DFT results

GdMoGe [P4/nmm, no. 129] was studied in r2SCAN, where its net magnetic moment μ equals 2.52 Bohr magnetons per atom.

Within r2SCAN+D4, IrSeBr [P3̄, no. 147] is found to have a mass density of 8.75 g/cm3.

Within r2SCAN+rVV10, NaTl₄O₂Br [C2/c, no. 15] is found to have a net magnetic moment μ of 0.00 Bohr magnetons per atom.

Within r2SCAN, LaGdO₃ (lanthanum gadolinium oxide) [P3m1, no. 156] is found to have a Debye-averaged speed of sound of 2.51 km s⁻¹, a maximum speed of sound in any direction of 6.02 km s⁻¹, a minimum sound velocity over all directions of 1.42 km s⁻¹, a polycrystalline specific acoustic impedance ρv_L of 37.2 MRayl and a Cahill's glass limit of the phonon thermal conductivity at 300 K of 0.80 W/m-K.

NaCr₂O₄ [Cmcm, no. 63] was studied in r2SCAN, where its net magnetic moment μ equals 0.00 Bohr magnetons per atom.

LaZnNTe [Pna21] was studied in HSE06, where its theoretical min. direct gap equals 2.10 eV.

Within r2SCAN+rVV10, Sc(OH)₂Br [Pnma, no. 62] is found to have a mass density of 3.90 g/cm3, an E_hull (compound itself excluded from the hull) of 23 meV atom⁻¹ and an atomisation energy per atom of 4.75 eV per atom.

Within r2SCAN+rVV10, Mn4SiTe2 [I4/mmm] is found to have a theoretical bandgap of 0.45 eV.

Within PBE, Ce2Co3Be [R-3m] is found to have a mass density of 8.87 g/cm3, an E_hull (compound itself excluded from the hull) of 6 meV atom⁻¹, an atomisation energy per atom of 4.83 eV per atom and a density of states at the Fermi level of 1.01 per eV per atom.

Within r2SCAN+U+rVV10, MnAsO₄·H₂O [C2/c, no. 15] is found to have a mass density of 3.74 g/cm3 and an E_hull (compound itself excluded from the hull) of -15 meV atom⁻¹.

Experimentally, RbAg5Se3 (P4/nbm) has a volume of 22.83 Å³/atom (diffraction). Within r2SCAN, RbAg₅Se₃ [P4/nbm, no. 125] is found to have a cell volume per atom of 22.9 Å³/atom.

Within r2SCAN, YGaGe [P3m1, no. 156] is found to have a net magnetic moment μ of 0.00 Bohr magnetons per atom.

Within r2SCAN, CuGa₂Se₄ [P4̄2m, no. 111] is found to have a net magnetic moment μ of 0.00 Bohr magnetons per atom.

Experimentally, U (Cmcm) has a volume of 20.58 Å³/atom (diffraction). orthorhombic metallic uranium was studied in r2SCAN, where its cell volume per atom equals 19.6 Å³/atom.

tetragonal lanthanum oxychloride was studied in HSE06, where its theoretical min. direct gap equals 5.65 eV.

Within DD-RSH-CAM with spin-orbit coupling, CsCaCl₃ (cesium calcium chloride) [Cmcm, no. 63] is found to have a theoretical bandgap difference (lowest direct − fundamental, DD-RSH-CAM) of 0.09 eV.

Within r2SCAN, KLi₂CuSe₂ [P4/nmm, no. 129] is found to have a net magnetic moment μ of 0.00 Bohr magnetons per atom.

BaH(BH₄) [Pmmn, no. 59] was studied in r2SCAN, where its net magnetic moment μ equals 0.00 Bohr magnetons per atom.

Within r2SCAN, Ni₂CuBe₃ [P6/mmm, no. 191] is found to have a mass density of 5.85 g/cm3, an atomisation energy per atom of 4.22 eV per atom and a density of states at the Fermi level of 0.405 per eV per atom.

LiSO₃F (lithium fluorosulfonate) [C2/m, no. 12] was studied in r2SCAN, where its electronic contribution to the dielectric constant from r2SCAN equals 2.07.

SrNiSi₂O₆ [I4/m, no. 87] was studied in r2SCAN+U, where its net magnetic moment μ equals 0.00 Bohr magnetons per atom.

Within r2SCAN, YNi2Ge2 [I4/mmm] is found to have an enthalpy of formation of -0.72 eV per atom.

Within r2SCAN, SrPd3H [P4mm] is found to have a net magnetic moment μ of 0.00 Bohr magnetons per atom.

YbP₂O₄Cl [Imma, no. 74] was studied in r2SCAN (remark: the magnetic order is undecided), where its net magnetic moment μ equals 0.12 Bohr magnetons per atom.